When YRh2PtB [P4/mmm] is calculated with HSE06, the heat of formation is -1.06 eV/atom.
When AlSiTe3 [P-31m] is calculated with rVV10, the heat of formation is -0.22 eV/atom.
We ran PET-OMat-S (machine-learned potential) on BaCaZnSb2 [Cmc21] and found that its heat of formation is -0.85 eV/atom.
We ran HSE06 on Ca2Rh [Fm-3m] and found that its heat of formation is -0.27 eV/atom.
When Pt2Al3 (P-3m1) is measured, the formation enthalpy is -475 kJ/mol, or -0.9846 eV/atom (quoted from the de Boer and Pretorius compilations). When Pt2Al3 [P-3m1] is calculated with LDA, the heat of formation is -0.98 eV/atom.
When MgTeO4 [I-4] is calculated with MS0, the heat of formation is -1.59 eV/atom.
When CsRb2LaI6 [R3] is calculated with LDA (remark: doubtful: it includes the strain energy of another functional's geometry), the heat of formation is -1.77 eV/atom.
We ran r²SCAN on CdZn4STe4 [Imm2] and found that its heat of formation is -0.62 eV/atom.
When YSc2AlN4 [R-3m] is calculated with PET-OMat-S (machine-learned potential), the heat of formation is -1.63 eV/atom.
We ran HSE06 on Sc2SbO2 [I4/mmm] and found that its heat of formation is -2.74 eV/atom.
When Mg4Nb2Pd3Au3 [I4/mmm] is calculated with HSE06, the heat of formation is -0.52 eV/atom.
When ZrTa2Ga4 [I4/mmm] is calculated with optB88-vdW (remark: doubtful: it includes the strain energy of another functional's geometry), the heat of formation is -0.32 eV/atom.
When ScV3O6 [R3] is calculated with HSE06, the heat of formation is -3.00 eV/atom.
When ZnCdAl2Br8 [P1] is calculated with HSE06+D3(BJ), the heat of formation is -1.23 eV/atom.
When Cd2Mg2STeSe2 [Amm2] is calculated with PBEsol, the heat of formation is -0.82 eV/atom.
We ran PET-OMat-S (machine-learned potential) on SrZn2AlSi [I4mm] and found that its heat of formation is -0.30 eV/atom.
We ran LDA on MgScYAl [F-43m] and found that its heat of formation is -0.30 eV/atom.
We ran r²SCAN on V3Mo3Al2C4 [P-3m1] and found that its heat of formation is -0.35 eV/atom.
When CuIrSnS4 [Imma] is calculated with SOGGA, the heat of formation is -0.49 eV/atom.
We ran r²SCAN on Pb5ZnS6 [P-3m1] and found that its heat of formation is -0.64 eV/atom.
When LiSr2AuO4 [P4/mmm] is calculated with HSE06, the heat of formation is -1.88 eV/atom.
When Ga3AlAs2N2 [P3m1] is calculated with PBEsol, the heat of formation is -0.14 eV/atom.
We ran PBEsol on TaMo2Pt [Ama2] and found that its heat of formation is -0.25 eV/atom.
When Na2CdSiS3Te [Cm] is calculated with HSE06, the heat of formation is -0.88 eV/atom.
We ran MACE-MPA-0 (machine-learned potential) on CuAlSnSe4 [I-4] and found that its heat of formation is -0.52 eV/atom.
When La2InGe3Al4 [Amm2] is calculated with LDA, the heat of formation is -0.38 eV/atom.
When RbAuTeSe2 [C2/c] is calculated with LDA (remark: doubtful: it includes the strain energy of another functional's geometry), the heat of formation is -0.37 eV/atom.
When Ag8TeF6 [R-3] is calculated with LDA (remark: doubtful: it includes the strain energy of another functional's geometry), the heat of formation is -0.85 eV/atom.
When AuPd2Al4 [Cmmm] is calculated with PET-OMat-S (machine-learned potential), the heat of formation is -0.62 eV/atom.
When monoclinic Cu2SiS3 is calculated with LDA, the heat of formation is -0.58 eV/atom.
We ran RPA@r2SCAN on HfRhAu2 [P4/mmm] and found that its heat of formation is -0.44 eV/atom.
When Ta2TiB6 [P6/mmm] is calculated with WC, the heat of formation is -0.86 eV/atom.